| Formula | Symmetry | System | Theory | Energy of formation [eV per atom] | experiment |
|---|---|---|---|---|---|
| GeS2 | P4_2/nmc | without spin polarization | r²SCAN+rVV10 | -0.4 | GeS2 (P21/c): formation enthalpy -125 kJ/mol, or -0.431 eV per atom (at 298 K, by fluorine bomb calorimetry) |
| Sn4PoSe3 | Pm-3m | - | r²SCAN+rVV10 | -0.3 | - |
| TaFe2B4 | Immm | - | r2SCAN meta-GGA | -0.4 | - |
| MgWMo2Se6 | C2/m | - | r²SCAN+rVV10 | -0.7 | - |